Compound & Symmetry & Case & Functional & Remark & Result & measured \\
\hline
TiNbRu$_{4}$Al$_{2}$ & #166 & Sn$_{Al}$, 1 in 8 & PBEsol & doubtful & density of states within about 0.4 eV of the Fermi level 0.377 states/eV per atom & - \\
2H-WTe$_{2}$ & - & atomically thin sheet, 4 layers & SCAN & - & electron affinity 3.75 eV & - \\
LuTaO$_{4}$ & #12 & - & SevenNet-0 (machine-learned potential) & - & shear modulus (Hill average) 45.88 GPa; Young's modulus (Hill average) 125.0 GPa; Poisson's ratio (Hill average) 0.362; longitudinal speed of sound in a polycrystal 5.229 km/s; transverse speed of sound in a polycrystal 2.430 km/s; elastic Debye temperature 330.7 K & - \\
Ti$_{3}$WAl$_{8}$ & #38 & - & PBEsol & - & lattice constant a 7.883 Å; lattice constant b 3.885 Å; lattice constant c 12.02 Å & - \\
orthorhombic LaTaO$_{4}$ & - & (010) surface plane, 15.0 Å film & MACE-MPA-0+D3(BJ) (machine-learned potential) & - & surface energy 0.99 J/m² & - \\
ordered In$_{0.5}$Ga$_{0.5}$As & #1 & neutral In$_{Ga}$ (site 1 of 3), 24-atom cell, from the pure elements & r2SCAN & - & formation energy 0.03 eV & - \\
WMoS$_{2}$Se$_{2}$ & #6 & Ta$_{Mo}$ (site 2 of 2), 1 in 4 & r2SCAN+D3(BJ) & doubtful & calculated widest gap near the Fermi level 0.681 eV & WMoS2Se2 (alloy, P63/mmc): optical gap = 1.74 eV (nanostructure, UV-Vis absorbance) \\
Si-II & - & Bi$_{Si}$, 1 in 32 & PBEsol & - & density of states within about 0.4 eV of the Fermi level 0.353 states/eV per atom & - \\